Simulation summary

Task: estimate the HSE06 result for a Cd substitutional on Na (Cd(Na)) in Na2ThAg2Se4 (space group C2/m, #12) (1 in 8) (remark: doubtful: a hybrid seldom loses a moment, so this one has probably kept a false state from its start).
Answer: theoretical largest energy gap near the Fermi level 1.141 eV, theoretical energy of the lowest unoccupied state relative to the highest occupied state 0.000 eV, net spin magnetic moment per cell 0.000 μ_B and largest local magnetic moment (spin contribution) 0.000 μ_B

Task: estimate the HISS result for a Si substitutional on Sn (Si(Sn)) in ZnSnGe2O7 (space group C2, #5) (1 in 4).
Answer: theoretical largest energy gap near the Fermi level 5.490 eV and theoretical energy of the lowest unoccupied state relative to the highest occupied state 5.490 eV

Task: estimate the PBE0+SOC result for tristrontium dibismuthide (space group R-3, #148) (remark: doubtful: the k-mesh, or the interpolation on it, may be too coarse).
Answer: theoretical largest energy gap near the Fermi level 0.592 eV and theoretical energy of the lowest unoccupied state relative to the highest occupied state 0.592 eV

Q: What does PBE0-1/3 give for neutral Os on the Sb site (Os(Sb)) in NbOsSb (space group F-43m, #216) (24-atom cell) (remark: doubtful: the moment doesn't fit the electron count, so bands are partly filled on this k-mesh)?
A: The theoretical largest energy gap near the Fermi level is 0.236 eV, the theoretical energy of the lowest unoccupied state relative to the highest occupied state is 0.000 eV, the net spin magnetic moment per cell is 1.25 μ_B and the largest local magnetic moment (spin contribution) is 0.888 μ_B.

Task: estimate the PBEsol result for a neutral missing C atom (V(C)) (site 3 of 3) in GeSi4C5 (space group C2, #5) (40-atom cell).
Answer: theoretical largest energy gap near the Fermi level 0.555 eV and theoretical energy of the lowest unoccupied state relative to the highest occupied state 0.000 eV

Task: estimate the HSE06+D3(BJ) result for a P substitutional on Te (P(Te)) in skippenite (Bi2Se2Te) (space group R-3m, #166) (1 in 7) (remark: doubtful: the k-mesh, or the interpolation on it, may be too coarse).
Answer: theoretical largest energy gap near the Fermi level 0.975 eV
Experimentally, undoped Bi2Se2Te (alloy, R-3m) has a band gap of 0.25 eV (ARPES at 10-80 K).

Q: What does HSE06 give for Ca3SbBr3 (space group Pm-3m, #221)?
A: The theoretical largest energy gap near the Fermi level is 2.495 eV and the theoretical energy of the lowest unoccupied state relative to the highest occupied state is 2.495 eV.

Q: What does HSE06 give for K2LiGaF6 (space group Fm-3m, #225)?
A: The theoretical largest energy gap near the Fermi level is 8.882 eV and the theoretical energy of the lowest unoccupied state relative to the highest occupied state is 8.882 eV.

Q: What does HSE06 give for a N substitutional on S (N(S)) (4-fold site) in MgTa2S4 (space group Imm2, #44) (1 in 20)?
A: The theoretical largest energy gap near the Fermi level is 0.402 eV and the theoretical energy of the lowest unoccupied state relative to the highest occupied state is 0.000 eV.

Q: What does PBEsol give for a Cd substitutional on Ga (Cd(Ga)) (next to 1 Ga, 1 S and 2 Te) in a sheet of Ga2TeS (1 in 16)?
A: The theoretical largest energy gap near the Fermi level is 1.129 eV and the theoretical energy of the lowest unoccupied state relative to the highest occupied state is 0.000 eV.

Q: What does r2SCAN give for a neutral Ta-on-Nb antisite in TaNbO5 (space group P2/m) (28-atom cell)?
A: The theoretical largest energy gap near the Fermi level is 2.460 eV and the theoretical energy of the lowest unoccupied state relative to the highest occupied state is 2.460 eV.

Q: What does HSE06 give for a Cu substitutional on Zn (Cu(Zn)) (site 5 of 6) in Zn6STe5 (space group Pm, #6) (1 in 12)?
A: The theoretical largest energy gap near the Fermi level is 1.471 eV and the theoretical energy of the lowest unoccupied state relative to the highest occupied state is 0.000 eV.

Q: What does HSE06 give for neutral Ba on the Li site (Ba(Li)) in LiBaBi (space group P63/mmc, #194) (24-atom cell)?
A: The theoretical largest energy gap near the Fermi level is 0.969 eV and the theoretical energy of the lowest unoccupied state relative to the highest occupied state is 0.000 eV.

Task: estimate the r²SCAN+rVV10 result for a C substitutional on N (C(N)) (site 3 of 4) in In4Al3N7 (space group I-4m2, #119) (7.14% C).
Answer: theoretical largest energy gap near the Fermi level 0.717 eV and theoretical energy of the lowest unoccupied state relative to the highest occupied state 0.000 eV

Task: estimate the PBEsol+D3 result for a Cs substitutional on Ba (Cs(Ba)) in BaI2O6 (space group C2/c, #15) (1 in 4).
Answer: theoretical largest energy gap near the Fermi level 3.372 eV and theoretical energy of the lowest unoccupied state relative to the highest occupied state 0.000 eV

Task: estimate the HSE06 result for CrAuSe4 (space group P2/m).
Answer: theoretical largest energy gap near the Fermi level 0.576 eV, theoretical energy of the lowest unoccupied state relative to the highest occupied state 0.576 eV and largest local magnetic moment (spin contribution) 3.121 μ_B

Task: estimate the PBEsol+SOC result for a Gd substitutional on Ti (Gd(Ti)) in tetragonal strontium titanate (1 in 8).
Answer: theoretical largest energy gap near the Fermi level 1.724 eV and theoretical energy of the lowest unoccupied state relative to the highest occupied state 0.000 eV
As measured, undoped SrTiO3 (perovskite, I4/mcm) has a band gap of 3.22 eV (single crystal, 8 K, photoluminescence).

Task: estimate the M06 result for InGa3Sb4 (space group Pm).
Answer: theoretical largest energy gap near the Fermi level 0.869 eV and theoretical energy of the lowest unoccupied state relative to the highest occupied state 0.869 eV
Experimentally, Ga0.75In0.25Sb (alloy, F-43m) has a band gap of 0.5 eV (polycrystal, 300 K, electrical and optical).

Task: estimate the mBEEF result for Ga substituting for C in ZnCN2 (space group C2) (1 in 8).
Answer: theoretical largest energy gap near the Fermi level 2.136 eV and theoretical energy of the lowest unoccupied state relative to the highest occupied state 0.862 eV
Measurements on undoped ZnCN2 (I-42d) find a band gap of 4.32 eV (indirect gap).

Q: What does HSE06 give for an Au substitutional on vanadium (Au(V)) in calcium orthovanadate (space group C2/m, #12) (1 in 8)?
A: The theoretical largest energy gap near the Fermi level is 2.093 eV, the theoretical energy of the lowest unoccupied state relative to the highest occupied state is 1.803 eV, the net spin magnetic moment per cell is 2 μ_B and the largest local magnetic moment (spin contribution) is 0.683 μ_B.
Measurements on undoped Ca3V2O8 (R3c) find a band gap of 3.55 eV (powder, UV-vis diffuse reflectance).

Q: What does HSE06 give for a Si substitutional on O (Si(O)) in rutile tin dioxide (1 in 16)?
A: The theoretical largest energy gap near the Fermi level is 1.699 eV and the theoretical energy of the lowest unoccupied state relative to the highest occupied state is 0.836 eV.
In the lab, undoped SnO2 (P42/mnm) shows an optical gap of 3.63 eV (powder, diffuse reflectance).

Q: What does HSE06 give for H substituting for O (site 2 of 4) in CuSeO4 (space group P-1) (1 in 24)?
A: The theoretical largest energy gap near the Fermi level is 2.891 eV, the theoretical energy of the lowest unoccupied state relative to the highest occupied state is 2.891 eV, the net spin magnetic moment per cell is 5 μ_B and the largest local magnetic moment (spin contribution) is 0.782 μ_B.

Q: What does HSE06 give for AgZn2GaO4 (space group I-42m, #121)?
A: The theoretical largest energy gap near the Fermi level is 1.634 eV and the theoretical energy of the lowest unoccupied state relative to the highest occupied state is 1.634 eV.

Q: What does MVS give for an As substitutional on Se (As(Se)) in Pb4SSeTe2 (space group R-3m, #166) (1 in 4)?
A: The theoretical largest energy gap near the Fermi level is 0.672 eV and the theoretical energy of the lowest unoccupied state relative to the highest occupied state is 0.000 eV.

Q: What does r²SCAN0 give for a neutral missing Ti atom (V(Ti)) (site 2 of 2) in Ti2SnPtS8 (space group P3m1, #156) (36-atom cell)?
A: The theoretical largest energy gap near the Fermi level is 1.940 eV and the theoretical energy of the lowest unoccupied state relative to the highest occupied state is 1.940 eV.

Q: What does rev-vdW-DF2 give for a Zr substitutional on Sn (Zr(Sn)) in CZTS (space group I-42m, #121) (1 in 4)?
A: The theoretical largest energy gap near the Fermi level is 0.297 eV and the theoretical energy of the lowest unoccupied state relative to the highest occupied state is 0.297 eV.

Task: estimate the HSE06 result for Ru substituting for In in InSiTe3 (space group P-31m) (1 in 6).
Answer: theoretical largest energy gap near the Fermi level 0.697 eV and theoretical energy of the lowest unoccupied state relative to the highest occupied state 0.000 eV

Task: estimate the evGW0@r²SCAN result for Cd7ZnS8 (space group Imm2, #44).
Answer: theoretical largest energy gap near the Fermi level 0.881 eV and theoretical energy of the lowest unoccupied state relative to the highest occupied state 0.881 eV

Q: What does r²SCAN+D3(BJ)+SOC give for a Zn substitutional on Ga (Zn(Ga)) (next to 1 Ga, 2 Se and 1 Te) in InGa3TeSe3 (space group P1, #1) (1 in 12)?
A: The theoretical largest energy gap near the Fermi level is 0.765 eV and the theoretical energy of the lowest unoccupied state relative to the highest occupied state is 0.000 eV.

Q: What does HSE06 give for a neutral missing La atom (V(La)) (6-fold site) in La2CN3Cl (space group Cmmm, #65) (28-atom cell)?
A: The theoretical largest energy gap near the Fermi level is 1.575 eV, the theoretical energy of the lowest unoccupied state relative to the highest occupied state is 1.575 eV, the net spin magnetic moment per cell is 1 μ_B and the largest local magnetic moment (spin contribution) is 0.189 μ_B.

Q: What does r2SCAN give for a Cd substitutional on In (Cd(In)) (site 1 of 5) in In5Ga2AlN8 (space group P3m1, #156) (1 in 20)?
A: The theoretical largest energy gap near the Fermi level is 0.485 eV and the theoretical energy of the lowest unoccupied state relative to the highest occupied state is 0.000 eV.

Q: What does PBEsol give for a Li substitutional on Mg (Li(Mg)) in wurtzite magnesium telluride (5.56% Li)?
A: The theoretical largest energy gap near the Fermi level is 2.413 eV and the theoretical energy of the lowest unoccupied state relative to the highest occupied state is 0.000 eV.
Measurements on undoped MgTe (β, wurtzite, P63mc) find a band gap of 3.49 eV (direct).